Calculated properties

ordered Co2Ge0.5Si0.5 (P-6m2) / PBE / crystallographic density Dx 8.370 g cm⁻³ / average nearest-neighbor distance 2.328 Å / a-axis length 3.944 Å / unit cell dimension c 4.956 Å / Co-site bond distance averaged over the first neighbor shell 2.536 Å
GeS, 2D sheet, +0.5% biaxial strain in its plane / HSE06@PBE / E_vac − E_VBM 5.58 eV
NiCoO2 (R-3m), -2.4% biaxial strain in the (11-20) plane / SevenNet-l3i5 (machine-learned potential) (remark: doubtful: it relaxed to a cell whose proportions differ from the given one's by over 8%) / cell volume per atom 9.5 Å^3/atom
CSi7 (R3m) / LDA / cell volume per atom 17.1 Å^3/atom
ZnBeSeTe (P3m1), +1.5% biaxial strain in the (0001) plane / optB88-vdW / cell volume per atom 23.8 Å^3/atom
half-Heusler NiLuSb / MACE-MPA-0 (machine-learned potential) (remark: without LO-TO splitting) / highest Γ-point phonon frequency 182 1/cm
Zn5Cd2S6Se (R3m) / Stillinger-Weber (force field) (remark: without LO-TO splitting) / highest Γ-point phonon frequency 457 1/cm
Bi2Sn3 (P-3m1) / PBE / lowest ω_opt(Γ) (< 0 if imaginary) 35.39 1/cm
Bi2SbAsSe3Te3, sheet, -1% biaxial strain in its plane / PBE (remark: doubtful) / electron affinity (EA) 4.56 eV
NiAs2O6 (P-31m) / RPBE / formation energy per atom -0.85 eV atom⁻¹
ZnSnO2 (P4mm) / optB88-vdW / calculated energy band gap 1.52 eV
BAlN2 (P-4m2), -1.5% biaxial strain in the (001) plane / r2SCAN / electron effective mass 0.41 m_e
La2MgO4 (I4/mmm), +1.6% biaxial strain in the (001) plane / GW (G0W0@PBE) / calculated energy band gap 4.12 eV
ordered Al0.75In0.25P (P-43m), +1% uniaxial strain along [001], other dimensions held / PBEsol / calculated energy band gap 1.62 eV
calcite-type VBO3 (R-3c), spins alternating (0001) planes / rSCAN (remark: doubtful: it includes the strain energy of another functional's geometry) / energy relative to the ferromagnetically initialized configuration 37.03 meV per V atom
anatase HfO2 / LDA / calculated direct gap Eg,dir 4.722 eV; vs experiment: HfO2 (phase not stated): smallest direct gap = 5.9 eV
HfC (P63/mmc) / PET-OMAD-S (machine-learned potential) / cell volume per atom 14.6 Å^3/atom
In3Ge (Fm-3m) / PBEsol / a-axis length 7.233 Å / crystallographic density Dx 7.322 g cm⁻³ / average nearest-neighbor distance 3.132 Å
CuAg2Co (Ama2), +2% uniaxial strain along [010], other dimensions held / PBEsol / total magnetic moment per atom 0.37 μB/atom
CdSnSeTe (P3m1), on the lattice of CdZnSeTe / PBE / D(E) averaged from about 0.2 eV below to about 0.2 eV above EF 0.166 states/eV per atom / mean Fermi speed 4.601 10⁵ m/s
K2SbNbO6 (P4/mmm) / PET-OMat-S (machine-learned potential) / K0 153 GPa
L10 NiFe (P4/mmm), at 10 GPa / PBEsol / cell volume per atom 10.3 Å^3/atom; vs experiment: NiFe (P4/mmm) at ambient pressure: volume = 11.49 Å³/atom (diffraction)
ordered Cd0.5Zn0.5O (P-4m2) / LDA / unit cell dimension c 4.864 Å / crystallographic density Dx 6.497 g cm⁻³ / average nearest-neighbor distance 2.011 Å / shortest Zn nearest-neighbour distance 1.960 Å / maximum first-shell bond length around zinc 1.960 Å
Al2Mg3N4 (C2/c) / HSE06@PBE / calculated energy band gap 3.90 eV